Mg3Hg2Se5 [I-4m2, tetragonal], (100) surface plane, 4.3 Å film | hybrid DFT (HSE06) | theoretical energy gap 2.37 eV
Ca2Sb2O7 [Imma, orthorhombic] | DFT (PBEsol) | theoretical energy gap 1.90 eV; vs experiment: band gap = 4.5 eV (orthorhombic, powder, UV-vis diffuse reflectance)
Sr2PdIn2 [C2/m, monoclinic] | hybrid DFT (HSE06) | theoretical energy gap 0.00 eV
CaSnN2 [R-3m, rhombohedral] | hybrid DFT (HSE06) | theoretical energy gap 2.75 eV; vs experiment: band gap = 2.3 eV (UV-vis diffuse reflectance)